Simulation summary

compound & space group & system & theory & remark & result & experiment \\
\hline
CrTi$_{2}$Zr$_{2}$N$_{5}$ & I4mm & - & GGA-PBEsol & not the ground state & volume per atom 10.3 Å³/atom & - \\
A15 IrCr$_{3}$ & - & - & MS-B86bl & - & near-Fermi-level density of states (DOS, window half-width ≈ 0.4 eV) 1.328 states/eV per atom & - \\
CaRbCO$_{3}$F & P$\bar{6}$m2 & - & SevenNet-0 (machine-learned potential) & - & volume per atom 15.7 Å³/atom & CaRbCO3F (P-62m): volume 15.51 Å³/atom (293 K, diffraction) \\
FeCaO$_{2}$Cl & C2/m & - & HSE03 & not the ground state & max. atomic spin moment m$_{s}$ 4.033 μ_B & - \\
SnZnS2 & - & In substituting for Zn in a sheet, 1 in 8 & HSE & doubtful & conduction band minimum below the vacuum level 4.44 eV & - \\
GaAuZr & Pnma & - & r2SCAN+D3(BJ) & - & near-Fermi-level density of states (DOS, window half-width ≈ 0.4 eV) 0.339 states/eV per atom & - \\
WZrC$_{2}$ & P3 & - & r2SCAN+SOC & - & near-Fermi-level density of states (DOS, window half-width ≈ 0.4 eV) 0.400 states/eV per atom & - \\
SrPtAuIn & R3m & neutral Pt vacancy, 32-atom cell, from the pure elements & MS-PBEl & doubtful: it includes the strain energy of another functional's geometry & defect formation energy 0.78 eV & - \\
MnFeS2 & P-4m2 & sheet, 2 layers & rVV10 & doubtful & computed band gap 0.00 eV & - \\
WZr$_{2}$Ge$_{2}$(100) slab & P4/mbm & 6.8 Å thick layer & BLYP & doubtful: it includes the strain energy of another functional's geometry & surface formation energy 1.50 J m-2 & - \\
AlGaBAs$_{3}$(010) slab & Cm & 7.5 Å thick layer & HSE & - & computed lowest direct band-gap energy E$_{dir}$ 1.251 eV & - \\
GaFe$_{2}$Ti$_{3}$(110) slab & P4/mmm & 8.2 Å thick layer & rMS-RPBEl & doubtful: it includes the strain energy of another functional's geometry & surface formation energy 2.09 J m-2 & - \\
Al$_{6}$CuPt$_{2}$ & Immm & neutral aluminum on the platinum site, supercell of 36 atoms & r²SCAN & - & near-Fermi-level density of states (DOS, window half-width ≈ 0.4 eV) 0.344 states/eV per atom & - \\
WHfSi$_{2}$C$_{4}$ & P3m1 & - & r2SCAN+D3(BJ)-ATM & - & near-Fermi-level density of states (DOS, window half-width ≈ 0.4 eV) 0.329 states/eV per atom & - \\
CoCu2RuTi4 & P4mm, #99 & Co_Ti (q = 0) (next to 1 Co, 5 Cu and 8 Ti), 32-atom cell, from the pure elements & r²SCAN & - & defect formation energy 0.85 eV & - \\
V$_{5}$S$_{4}$ & I4/m & carbon-on-sulfur substitution, 1-in-12 replacement & r²SCAN & - & cell length a 8.880 Å; c-axis length 3.150 Å; mean distance between the dopant and its 6 nearest neighbours 2.158 Å; relative change in mean atomic volume -1.677 % & - \\
RhKSe$_{2}$ & R$\bar{3}$m & - & HSE & doubtful: it includes the strain energy of another functional's geometry & E$_{form}$ -0.93 eV atom⁻¹ & - \\
Ag$_{2}$Pd$_{7}$ & - & film, in (10$\bar{1}$1) orientation,, roughly 11 Å in thickness, a {311} face of the cubic parent, outermost silver substituted with gold & GGA-PBEsol & - & nearest-neighbor distance averaged over all atoms 2.694 Å; distance between the outermost atomic planes 9.408 Å; first-neighbor distance from a substitutional site to the film's host atoms 2.696 Å & - \\
GeSi$_{2}$C$_{2}$Sn & P6$_{3}$mc & antimony-on-tin substitution, 1-in-8 replacement & GGA-PBEsol & - & near-Fermi-level density of states (DOS, window half-width ≈ 0.4 eV) 0.207 states/eV per atom & - \\
RhTaBaO$_{6}$(11$\bar{2}$0) slab & P312 & 5.3 Å thick layer & DFT-LDA & - & max. atomic spin moment m$_{s}$ 0.000 μ_B & - \\
Cd$_{2}$Ge$_{2}$PAs$_{3}$ & C2 & - & PET-OMat-S (machine-learned potential) & - & E$_{form}$ -0.08 eV atom⁻¹ & - \\
CuPt$_{8}$ & I4/mmm & nickel-on-platinum substitution (next to 2 Cu and 10 Pt), x_Ni = 12.5% & rev-vdW-DF2 & doubtful & net spin magnetic moment per cell 0.417 μ_B & - \\
ZnCu$_{5}$Sc$_{6}$(010) slab & Cmmm & 20.5 Å thick layer & r2SCAN+D3(BJ) & doubtful: it includes the strain energy of another functional's geometry & surface formation energy 1.70 J m-2 & - \\
GaIn$_{2}$Mg$_{3}$(010) slab & Cmmm & 20.4 Å thick layer & GGA-PBEsol & - & vacuum work function 3.87 eV & - \\